With r²SCAN, we obtain for UHf3N4 (I4/mmm) (remark: the magnetic order is undecided) a largest atom-resolved magnetic moment of 0.79 Bohr magnetons, a μ_0M_s of 0.00 T, an abs((N_↑ − N_↓)/(N_↑ + N_↓)) at E$_F$ of 0.0 % and a lowest energy among non-FM spin configurations, referenced to FM of -4 meV per magnetic atom.

Calculations on Li2CrO3 (Cmc21) with r2SCAN+U yield a largest atom-resolved magnetic moment of 1.53 Bohr magnetons, a μ_0M_s of 0.37 T and a lowest energy among non-FM spin configurations, referenced to FM of 1 meV per magnetic atom.

With r2SCAN+rVV10, we obtain for CoS (#216) a largest atom-resolved magnetic moment of 2.11 Bohr magnetons, a μ_0M_s of 0.00 T and a lowest energy among non-FM spin configurations, referenced to FM of -203.8 meV per magnetic atom.

Calculations on MnCa$_4$O$_5$ (#10) with r2SCAN+U yield a largest atom-resolved magnetic moment of 3.98 Bohr magnetons, a μ_0M_s of 0.00 T and a lowest energy among non-FM spin configurations, referenced to FM of -78.1 meV per magnetic atom.

When Mn2YSi2 (I4/mmm) is measured, the ordered moment is 2.4 μB (for Mn). With r²SCAN, we obtain for Mn$_2$YSi$_2$ (#139) a largest atom-resolved magnetic moment of 2.37 Bohr magnetons, a μ_0M_s of 0.00 T, an abs((N_↑ − N_↓)/(N_↑ + N_↓)) at E$_F$ of 0.0 % and a lowest energy among non-FM spin configurations, referenced to FM of -28 meV per magnetic atom.

Calculations on VNbCrO$_6$ (#5) with r2SCAN+rVV10 yield a largest atom-resolved magnetic moment of 2.25 Bohr magnetons, a μ_0M_s of 0.00 T and a lowest energy among non-FM spin configurations, referenced to FM of -3 meV per magnetic atom.

When CoO (Fm-3m) is measured, the ordered moment is 3.98 μB (for Co). Calculations on wurtzite CoO with HSE yield a largest atom-resolved magnetic moment of 2.48 Bohr magnetons, a μ_0M_s of 0.00 T and a lowest energy among non-FM spin configurations, referenced to FM of -55 meV per magnetic atom.

With HSE, we obtain for Ra2TiTaO6 (Fm-3m) a largest atom-resolved magnetic moment of 0.69 Bohr magnetons, a μ_0M_s of 0.00 T and a lowest energy among non-FM spin configurations, referenced to FM of -60 meV per magnetic atom.

Calculations on Cr4Re2B3 (I4/mcm) with r²SCAN yield a largest atom-resolved magnetic moment of 1.19 Bohr magnetons, a μ_0M_s of 0.00 T, an abs((N_↑ − N_↓)/(N_↑ + N_↓)) at E$_F$ of 0.0 % and a lowest energy among non-FM spin configurations, referenced to FM of -9 meV per magnetic atom.

With r²SCAN, we obtain for TiEu$_2$N$_3$H (#71) a largest atom-resolved magnetic moment of 6.23 Bohr magnetons, a μ_0M_s of 1.57 T, an abs((N_↑ − N_↓)/(N_↑ + N_↓)) at E$_F$ of 100 % and a lowest energy among non-FM spin configurations, referenced to FM of 29 meV per magnetic atom.

Calculations on Ni$_3$Li$_2$F$_{12}$ (#3) with r²SCAN (remark: the magnetic order is undecided) yield a largest atom-resolved magnetic moment of 1.69 Bohr magnetons, a μ_0M_s of 0.00 T and a lowest energy among non-FM spin configurations, referenced to FM of -1 meV per magnetic atom.

Calculations on Mn$_6$Na$_5$Sb$_4$As$_2$ (#35) with r²SCAN yield a largest atom-resolved magnetic moment of 4.00 Bohr magnetons, a μ_0M_s of 0.00 T, an abs((N_↑ − N_↓)/(N_↑ + N_↓)) at E$_F$ of 0.0 % and a lowest energy among non-FM spin configurations, referenced to FM of -279 meV per magnetic atom.

Calculations on spinel MnLu$_2$Se$_4$ with r²SCAN yield a largest atom-resolved magnetic moment of 4.35 Bohr magnetons, a μ_0M_s of 0.00 T and a lowest energy among non-FM spin configurations, referenced to FM of -5 meV per magnetic atom.

With r2SCAN+U, we obtain for MnTi6WO16 (Pmmm) a largest atom-resolved magnetic moment of 4.02 Bohr magnetons, a μ_0M_s of 0.00 T and a lowest energy among non-FM spin configurations, referenced to FM of -6.9 meV per magnetic atom.

Calculations on VLiF$_3$ (#155) with r2SCAN+rVV10 yield a largest atom-resolved magnetic moment of 2.16 Bohr magnetons, a μ_0M_s of 0.00 T and a lowest energy among non-FM spin configurations, referenced to FM of -112 meV per magnetic atom.

Calculations on Cr2OsO6 (P42/mnm) with r²SCAN yield a largest atom-resolved magnetic moment of 2.19 Bohr magnetons, a μ_0M_s of 0.00 T, an abs((N_↑ − N_↓)/(N_↑ + N_↓)) at E$_F$ of 0.0 % and a lowest energy among non-FM spin configurations, referenced to FM of -82 meV per magnetic atom.

Calculations on UNi2P2 (I4/mmm) with r²SCAN yield a largest atom-resolved magnetic moment of 2.16 Bohr magnetons, a μ_0M_s of 0.00 T, an abs((N_↑ − N_↓)/(N_↑ + N_↓)) at E$_F$ of 0.0 % and a lowest energy among non-FM spin configurations, referenced to FM of -39 meV per magnetic atom.

With GGA-PBE, we obtain for Sc2Fe (I4/mcm) a largest atom-resolved magnetic moment of 1.20 Bohr magnetons, a μ_0M_s of 0.11 T, an abs((N_↑ − N_↓)/(N_↑ + N_↓)) at E$_F$ of 23 % and a lowest energy among non-FM spin configurations, referenced to FM of 2 meV per magnetic atom.

With r2SCAN+U, we obtain for Mn5H2F8 (Pbcn) a largest atom-resolved magnetic moment of 4.22 Bohr magnetons, a μ_0M_s of 0.00 T and a lowest energy among non-FM spin configurations, referenced to FM of -27 meV per magnetic atom.

Calculations on Na3FeO4 (C2/m) with r2SCAN+U (remark: the magnetic order is undecided) yield a largest atom-resolved magnetic moment of 2.84 Bohr magnetons, a μ_0M_s of 0.45 T, an abs((N_↑ − N_↓)/(N_↑ + N_↓)) at E$_F$ of 40 % and a lowest energy among non-FM spin configurations, referenced to FM of 0.0 meV per magnetic atom.

Calculations on VMnRb$_2$F$_6$ (#225) with r2SCAN+U yield a largest atom-resolved magnetic moment of 4.26 Bohr magnetons, a μ_0M_s of 0.16 T and a lowest energy among non-FM spin configurations, referenced to FM of -2 meV per magnetic atom.

Calculations on CuLiF$_4$ (#14) with r²SCAN yield a largest atom-resolved magnetic moment of 1.16 Bohr magnetons, a μ_0M_s of 0.00 T and a lowest energy among non-FM spin configurations, referenced to FM of -102.6 meV per magnetic atom.

Calculations on ZrMn$_5$Si$_8$O$_{24}$ (#21) with r2SCAN+U+rVV10 (remark: the magnetic order is undecided) yield a largest atom-resolved magnetic moment of 4.34 Bohr magnetons, a μ_0M_s of 0.00 T and a lowest energy among non-FM spin configurations, referenced to FM of -1 meV per magnetic atom.

Calculations on lacunar spinel Mo$_4$AlS$_8$ (#216) with r²SCAN (remark: the magnetic order is undecided) yield a largest atom-resolved magnetic moment of 0.18 Bohr magnetons, a μ_0M_s of 0.05 T and a lowest energy among non-FM spin configurations, referenced to FM of 1 meV per magnetic atom.

Calculations on Ni$_4$MnSc (#216) with r²SCAN yield a largest atom-resolved magnetic moment of 4.04 Bohr magnetons, a μ_0M_s of 0.85 T, an abs((N_↑ − N_↓)/(N_↑ + N_↓)) at E$_F$ of 73 % and a lowest energy among non-FM spin configurations, referenced to FM of 95 meV per magnetic atom.

With r²SCAN, we obtain for Cr$_4$Fe$_2$TeS$_7$ (#160) a largest atom-resolved magnetic moment of 3.29 Bohr magnetons and a μ_0M_s of 0.18 T.

Calculations on PbCoO(PO4) (C2/c) with r2SCAN+U yield a largest atom-resolved magnetic moment of 2.82 Bohr magnetons, a μ_0M_s of 0.00 T and a lowest energy among non-FM spin configurations, referenced to FM of -197 meV per magnetic atom.

Experiment gives TiFeO3 (R-3) an ordered moment of 4 μB (for Fe, approximate, neutron diffraction). Calculations on TiFeO$_3$ (#9) with r2SCAN+U+rVV10 yield a largest atom-resolved magnetic moment of 3.39 Bohr magnetons, a μ_0M_s of 0.00 T and a lowest energy among non-FM spin configurations, referenced to FM of -23.7 meV per magnetic atom.

With r²SCAN, we obtain for Fe$_4$Ca$_4$O$_{11}$ (#6) a largest atom-resolved magnetic moment of 3.67 Bohr magnetons, a μ_0M_s of 0.00 T and a lowest energy among non-FM spin configurations, referenced to FM of -179.4 meV per magnetic atom.

With r²SCAN, we obtain for Os$_5$Hf$_2$B$_2$ (#123) a largest atom-resolved magnetic moment of 0.65 Bohr magnetons, a μ_0M_s of 0.01 T and an abs((N_↑ − N_↓)/(N_↑ + N_↓)) at E$_F$ of 26 %.

With r²SCAN, we obtain for LaMg2Ni9 (R-3m) a largest atom-resolved magnetic moment of 0.45 Bohr magnetons, a μ_0M_s of 0.23 T and an abs((N_↑ − N_↓)/(N_↑ + N_↓)) at E$_F$ of 50 %.

With r²SCAN, we obtain for Pb$_3$AgZr$_5$ (#193) a largest atom-resolved magnetic moment of 0.04 Bohr magnetons, a μ_0M_s of 0.02 T, an abs((N_↑ − N_↓)/(N_↑ + N_↓)) at E$_F$ of 0.0 % and a lowest energy among non-FM spin configurations, referenced to FM of 0.0 meV per magnetic atom.